First-principles data

Compound	Symmetry	Theory	Calculated band gap [eV]	observed
ordered CdS0.5Se0.5	P-4m2, #115	evGW@r2SCAN	1.86	-
SnNi4Y	Cmmm, #65	HSEsol	0.00	-
Ti3Y	Cmcm, #63	HSE12s	0.00	-
stannous chloride	C2/m, #12	HISS	3.07	SnCl2 (Pnma): band gap = 3.9 eV (300 K, diffuse reflectance)